Q: What does PBE give for PtPdGe2 in Pmn2_1, #31 (+2% uniaxial deformation along [100])?
A: The calculated energy band gap is 0.0 eV.

Task: estimate the PBEsol result for cubic perovskite rubidium zinc fluoride in Pm-3m, #221 (shear strain of +0.75% between the [110] and [001] directions).
Answer: calculated energy band gap 3.6 eV

Q: What does HSEsol give for Nb2TaVO8 in Cmm2, #35 (remark: not the ground state)?
A: The calculated energy band gap is 0.0 eV.

Task: estimate the PBE0@PBE result for sinoite (disilicon dinitride oxide) (+2% uniaxial deformation along [100]).
Answer: calculated energy band gap 7.2 eV

Task: estimate the GW (G0W0 from PBE) result for WMoO4 in P-6m2, #187.
Answer: calculated energy band gap 1.0 eV

Q: What does HSE06@PBE give for beta-Si3N4 in P63/m (-1.5% biaxial strain in the (10-10) plane)?
A: The calculated energy band gap is 6.0 eV.
Experimentally, unstrained Si3N4 (amorphous) has a band gap of 5.0 eV (298 K).

Q: What does PBE give for cubic lithium bismuthide?
A: The calculated energy band gap is 0.4 eV.
Measurements on it find a band gap of 0.7 eV (thermal gap).

Task: estimate the PBEsol result for GdLaAg4Sn4 in P4mm, #99.
Answer: calculated energy band gap 0.0 eV

Task: estimate the PBE+D3(BJ) result for Mo3VSe8 in Pmm2, #25.
Answer: calculated energy band gap 0.0 eV

Q: What does r2SCAN+D3(BJ) give for Na2KTe3 in P-62m, #189?
A: The calculated energy band gap is 0.0 eV.

Task: estimate the HSE06+D3(BJ)-ATM result for GaCdInO4 in R3m, #160 (at p = 7.5 GPa).
Answer: calculated energy band gap 2.4 eV

Task: estimate the PBE0@PBE result for a sheet of HfSn3Se6S2.
Answer: calculated energy band gap 1.6 eV

Task: estimate the HSE06@PBE result for SnSi3Ge4 in I-42m, #121.
Answer: calculated energy band gap 1.0 eV

Q: What does PBEsol give for Ag9InSnSb in P4mm (+0.8% uniaxial strain along [110])?
A: The calculated energy band gap is 0.0 eV.

Task: estimate the HSE06@PBE result for InGaS3 in R3c (remark: doubtful: the step to a band edge, which was taken from another method's bands, may not hold here).
Answer: calculated energy band gap 0.9 eV
In experiments on InGaS3 (P61), the band gap is 2.73 eV (imaging spectroscopic ellipsometry).

Task: estimate the HSE06@PBE result for γ-P3N5 in Imm2 (-3.6% uniaxial strain along [001]).
Answer: calculated energy band gap 4.2 eV
In the lab, P3N5 (amorphous) shows an optical gap of 5.1 eV (film, approximate value).

Q: What does PBE give for Ba2BiSbO6 in P4/mmm, #123?
A: The calculated energy band gap is 0.0 eV.

Task: estimate the PBE result for NiBNP in P-6m2, #187.
Answer: calculated energy band gap 0.0 eV

Task: estimate the HSE06@PBE result for Na5H7Se4O18 in P-1, #2 (ε_biax = +2.4% in the (010) plane, all other strains zero).
Answer: calculated energy band gap 5.6 eV

Task: estimate the PBE result for Cu2AlB2 in Cmmm.
Answer: calculated energy band gap 0.0 eV

Q: What does HSE06@PBE give for Mg2LaNbO6 in Fm-3m, #225 (remark: doubtful: the step to a band edge, which was taken from another method's bands, may not hold here)?
A: The calculated energy band gap is 1.6 eV.

Q: What does PBEsol give for Sb2WO6 in Aea2, #41?
A: The calculated energy band gap is 1.1 eV.
Experiment gives Sb2WO6 (P-1) a band gap of 2.38 eV (nanostructure, UV-vis absorption edge of a suspension).

Q: What does PBE give for Ba2SrZr3O9 in Cmmm, #65?
A: The calculated energy band gap is 3.3 eV.

Task: estimate the PBE result for WTiCN in R3m, #160.
Answer: calculated energy band gap 0.0 eV